First-principles data

According to HISS, Ge5S2Se3 [R-3m] has a theoretical VBM–CBM gap of 0.3 eV.

At the HSE06 level, BaHfV$_{2}$O$_{8}$ [#164] (+1% (10$\bar{1}$0) biaxial strain) shows a theoretical VBM–CBM gap of 4.6 eV.

At the HSE06 level, ordered In$_{0.25}$Ga$_{0.75}$P$_{0.75}$Sb$_{0.25}$ [#156] (-0.8% (11$\bar{2}$0) biaxial strain) shows a theoretical VBM–CBM gap of 0.3 eV.

At the r2SCAN+D3(BJ)-ATM level, In$_{2}$AlAs$_{3}$ [#186] shows a theoretical VBM–CBM gap of 0.8 eV.

According to HSE06, K2Ba2AsP [P-4m2] has a theoretical VBM–CBM gap of 1.6 eV.

At the LDA level, ordered InTe$_{0.5}$S$_{0.5}$ [#31] (+1% [001] uniaxial strain) shows a theoretical VBM–CBM gap of 0.9 eV.

At the PBEsol+DMFT level, MoAlB$_{4}$ [#191] shows a theoretical VBM–CBM gap of 0.0 eV.

At the HSE06 level, T′-La2CuO4 [I4/mmm] (+3% biaxial strain in the (110) plane) shows a theoretical VBM–CBM gap of 0.0 eV.

At the B1WC level, YScIn$_{2}$N$_{4}$ [#119] shows a theoretical VBM–CBM gap of 2.1 eV.

At the HSE06 level, In5AlP2As4 [R3] shows a theoretical VBM–CBM gap of 1.1 eV.

At the HSE06 level, SbInSe2 [Cm] shows a theoretical VBM–CBM gap of 0.7 eV.

According to evGW0@r2SCAN, GaBNP [#26] (-1.2% [100] uniaxial strain) has a theoretical VBM–CBM gap of 1.5 eV.

According to HSE06, ordered ZnSi$_{0.5}$Ge$_{0.5}$P$_{0.5}$As$_{1.5}$ [#1] has a theoretical VBM–CBM gap of 1.6 eV.

At the HSE06 level, HfVCN [#187] shows a theoretical VBM–CBM gap of 0.0 eV.

According to GW (G₀W₀@PBEsol), SrPdH$_{4}$ [#71] has a theoretical VBM–CBM gap of 2.8 eV.

According to PBEsol, Pt$_{3}$Hg$_{2}$ [#164] has a theoretical VBM–CBM gap of 0.0 eV.

At the r2SCAN+rVV10 level, As4S3O [P1] (+3% biaxial strain in the (001) plane) shows a theoretical VBM–CBM gap of 0.2 eV.

According to HISS, Zr$_{3}$Zn [#47] has a theoretical VBM–CBM gap of 0.0 eV.

At the DD-r2SCANH level, Ga₂AlInP₄ [Amm2] (cell parameters taken from InAlGa₂As₄) shows a theoretical VBM–CBM gap of 1.7 eV.

According to HSE06, Na$_{2}$Li$_{2}$CaP$_{2}$ [#166] (-1.6% [1$\bar{1}$00] uniaxial strain) has a theoretical VBM–CBM gap of 1.8 eV.

In experiments on Pb0.5Sr0.5TiO3 (alloy), the optical gap is 3.55 eV (film). According to LDA, SrPbTi$_{2}$O$_{6}$ [#25] has a theoretical VBM–CBM gap of 2.1 eV.

At the CAM-B3LYP level, Cu2Al2SeTe3 [C2] shows a theoretical VBM–CBM gap of 4.7 eV.

According to HSE06, Ti$_{2}$ZnAl [#139] has a theoretical VBM–CBM gap of 0.0 eV.

According to HSE06, Sc2InGaN4 [C2/m] has a theoretical VBM–CBM gap of 3.0 eV.

Measurements on BaAl2O4 (P63) find an optical gap of 6.5 eV (roughly, at 10 K, by ultraviolet excitation spectroscopy, on a powder). According to HSE06, BaAl$_{2}$O$_{4}$ [#182] (uniaxial ε_[1$\bar{1}$00] = +1.5%, ε$_{⊥}$ = 0) has a theoretical VBM–CBM gap of 5.5 eV.

Measurements on unstrained NbN (δ, cubic, Fm-3m) find a band gap of 0 eV (a metal, no gap). At the r²SCAN level, anti-NiAs-type NbN (+1.6% [0001] uniaxial strain) shows a theoretical VBM–CBM gap of 0.0 eV.

When SrZnO2 (Pnma) is measured, the band gap is 3.95 eV (nanostructure, optical absorption edge). At the HSE06 level, SrZnO$_{2}$ [#152] shows a theoretical VBM–CBM gap of 3.9 eV.

According to HSE06, rhombohedral alite (Ca$_{3}$SiO$_{5}$) has a theoretical VBM–CBM gap of 4.8 eV.

According to HSE06, Sr$_{2}$BaBN$_{3}$ [#123] has a theoretical VBM–CBM gap of 0.7 eV.

According to PBEsol, MgCoGa [#107] has a theoretical VBM–CBM gap of 0.0 eV.

Experiment gives CsInTe2 (I4/mcm) a band gap of 2.16 eV. According to HSE06, CsInTe2 [I-4m2] has a theoretical VBM–CBM gap of 1.4 eV.

At the GW (G₀W₀@r2SCAN) level, ordered RhAsSe$_{0.25}$S$_{0.75}$ [#146] shows a theoretical VBM–CBM gap of 1.9 eV.